Calculated properties

Task: estimate the DFT (r2SCAN) result for CoGa₂Al intermetallic (space group Cmcm).
Answer: E_form -0.18 eV/atom

Q: What does DFT (r2SCAN) give for the zirconium niobium carbide ZrNb₅C₆ (space group C2/m)?
A: The frequency shift per unit pressure of the highest Gamma-point phonon is 2.79 cm⁻¹ per GPa, the mode Grüneisen parameter of the highest-frequency zone-center phonon is 1.24, the Raman pressure coefficient ∂ω/∂p (highest-frequency Raman line) is 2.79 cm⁻¹ per GPa, the min. mode Gruneisen parameter at Γ (wavenumbers over 50 cm⁻¹) is 1.24, the bulk modulus B under hydrostatic conditions is 297 GPa and the ω_max(Γ) without LO-TO splitting is 666 cm^-1.

Q: What does DFT (r2SCAN) give for the (01-12) facet of molybdenum boride MoB₃ (space group R-3m)?
A: The specific surface energy is 2.77 J/m2.

Q: What does DFT (r2SCAN) give for Ti3Al7 (space group I41/amd)?
A: The shear elastic modulus is 84 GPa and the Young's modulus is 204 GPa.

Q: What does DFT (r2SCAN) give for the NbNi₂BO₆ (010) surface (space group Pnma)?
A: The specific surface energy is 1.15 J/m2.

Task: estimate the PET-MAD, on structures that it relaxed and DFT didn't result for the Mn₅GeB₂ (001) surface (space group I4/mcm) (remark: on (001), next to Ge and Mn).
Answer: MLIP energy of adjacent coadsorbed N₂ fragments (MLIP-relaxed structures) -2.63 eV

Task: estimate the r2SCAN+rVV10 result for the silver antimonide AgSb₃ (space group R-3m).
Answer: shear elastic modulus 26 GPa and Young's modulus 70 GPa

Task: estimate the HSEsol result for In₅As₃Se₃ (space group Cm).
Answer: volume per atom 28.4 Å³/atom

Q: What does HSEsol give for Sn₇ZnTl₈P₈S₃₂ (space group P1)?
A: The calculated band-gap energy is 2.32 eV.

Q: What does r2SCAN (on a learned potential's structures, which DFT didn't relax again where its forces were small, with any size correction from that potential's own relaxations) give for the gallium aluminum oxide Ga₄Al₂O₉ (space group C2/m) (ion: Cu, by: interstitial, directions: 1)?
A: The diffusion barrier of interstitial copper along the most favourable path is 0.248 eV.

Task: estimate the r2SCAN+rVV10 result for Rb₂TeCl₄ (space group I4/mmm).
Answer: shear elastic modulus 8 GPa and Young's modulus 21 GPa

Q: What does r2SCAN+rVV10 give for the MnZnSi₂O₆ (110) surface (space group C2/c) (remark: about 0.6 eV less on a face of like energy)?
A: The electron affinity χ from a semilocal functional is 3.62 eV and the VBM depth below vacuum (semi-local functional) is 5.83 eV.

Task: estimate the DFT (r2SCAN) result for PtAg₈ intermetallic (space group I4/mmm).
Answer: mean E_vac for a set of vacancies 0.93 eV

Task: estimate the HSE06+D3 result for K2Sn2O3 (space group R-3m).
Answer: volume per atom 20.2 Å³/atom
As measured, K2Sn2O3 (R-3m) has a volume of 21.28 Å³/atom (diffraction).

Q: What does DFT (r2SCAN) give for the (11-20) surface of ErMo6S8 (space group R-3)?
A: The ΔE_H* (r2SCAN) is 0.01 eV, the r²SCAN adsorption energy of OH is -1.029 eV and the r2SCAN adsorption energy of H relative to that of OH is 1.04 eV.

Q: What does the study of adsorption in HSE06 (starting from r2SCAN's structures) give for the (0001) surface of ZrTaNi6 (space group P-6m2) (remark: on one of two sides that nearly tie)?
A: The HSE06 adsorption energy of H is -0.85 eV, the HSE06 adsorption energy of S is -2.484 eV and the HSE06 adsorption energy difference ΔE_H* − ΔE_S* is 1.63 eV.

Task: estimate the the study of a defect (r2SCAN+rVV10, against HSE06's band edges) result for interstitial Br in MgHg2Cd2Te5 (space group I-4m2).
Answer: energy of formation of the defect with the Fermi energy at the gap centre, in the growth limit that favours it 2.03 eV and interstitial formation energy at mid-gap (elemental reference) 0.45 eV

Task: estimate the DFT (r2SCAN) result for the lanthanum cobalt oxide LaCoO₃ (space group P-1).
Answer: E_form -2.55 eV/atom
Experiment gives LaCoO3 (R-3c) a formation enthalpy of -1232 kJ/mol, or -2.554 eV/atom (powder, 298.15 K, acid solution calorimetry).

Task: estimate the DFT (r2SCAN) result for the platinum tin antimonide PtSnSb (space group P2/m).
Answer: net spin moment 0.00 Bohr magnetons per atom

Q: What does r2SCAN+U+rVV10 give for β-MoFeO₄?
A: The volume per atom is 13.6 Å³/atom.

Q: What does DFT (r2SCAN) give for Mg₃Pt intermetallic (space group P6₃/mmc)?
A: The net spin moment is 0.00 Bohr magnetons per atom.

Task: estimate the DFT (r2SCAN) result for the (001) surface of TiNi6Zn5 (space group P2/m) (no spin).
Answer: work function Φ 4.82 eV

Task: estimate the DFT (r2SCAN) result for the (20-21) surface of HfRuP (space group P-62m).
Answer: specific surface energy 1.86 J/m2

Task: estimate the r2SCANh result for In₂ZnGeN₄ (space group I-42m).
Answer: calculated smallest valence-to-conduction band separation at the same k-point 1.45 eV, ρ 6.63 g cm⁻³ and formation energy ΔE_cp relative to the most competing phases 48 meV atom⁻¹

Task: estimate the r2SCAN+rVV10 result for the (10-10) facet of SrPd₃In₂ intermetallic (space group P6/mmm).
Answer: work function Φ 3.18 eV

Q: What does r2SCAN+rVV10 give for the (01-11) facet of NiAuBi₂ intermetallic (space group P-3m1) (NSP calculation)?
A: The work function Φ is 4.45 eV.

Task: estimate the r2SCAN+rVV10 result for Ti2MoPd (space group P4/mmm).
Answer: bulk modulus B_0 178 GPa

Q: What does r2SCAN+rVV10 give for Ag₂TeSe (space group Cm)?
A: The bulk modulus B_0 is 50 GPa.

Q: What does DFT (r2SCAN) give for the (120) facet of FeIr₄ intermetallic (space group I4/m)?
A: The specific surface energy is 2.93 J/m2.

Task: estimate the a hydrogen-like model (on r2SCAN+rVV10's band mass) result for the hydrogen interstitial (Hᵢ) in SnIn₅Sb₃Te (space group P1) (remark: a hydrogen-like estimate).
Answer: deepest defect energy level (above the VBM or below the CBM, whichever is closer) 0.00 eV and position of the defect's donor level below E_CBM 0.00 eV

Q: What does DFT (r2SCAN) give for a neutral O vacancy in K2PdO2 (space group Immm)?
A: The change in net spin moment caused by a single vacancy is 0.00 Bohr magnetons.

Q: What does DFT (r2SCAN) give for the tantalum carbide Ta₃C (space group R-3m)?
A: The ΔE_H* (r2SCAN) is -1.43 eV.